r²SCAN run on MgCoRh₂ (#225) finished: volume = 14 Å³/atom
PBE run on WO₂Cl₂ (#42) finished: calculated E_gap = 2.7 eV [observed: WO2Cl2 (Cc): band gap 2.8 eV (UV-vis diffuse reflectance)]
r²SCAN+D4 run on BF₃ (#19) finished: crystal density = 2.24 g/cm³ [observed: BF3 (phase not stated): density 1.87 g/cm³ (143 K, solid, relative density)]
r²SCAN run on W₂Ni₃As (#194) finished: crystal density = 13.83 g/cm³, E_coh = 5.53 eV/atom, total DOS at the Fermi energy = 0.50 per eV per atom
r²SCAN run on MgTi3C2 (P63/mmc) finished: volume = 14 Å³/atom
the Bethe-Salpeter equation (on r²SCAN's bands) run on Ca3WO6 (R3), gap: HSE06 finished: lowest singlet exciton binding energy from the Bethe–Salpeter equation = 1.677 eV, energy of the first bright exciton relative to the lowest singlet exciton = 605 meV, total oscillator strength of the lowest bright exciton = 0.42 per nm³, first bright exciton's oscillator strength in its most strongly absorbed polarisation = 1.3 per nm³, E(S_1) − E(T_1) = 307.4 meV
r²SCAN run on CaEuN₂ (#12) finished: magnetic moment per atom = 0.0 Bohr magnetons per atom
r²SCANh run on Mg₇Al₂O₁₀ (#10) finished: volume = 9 Å³/atom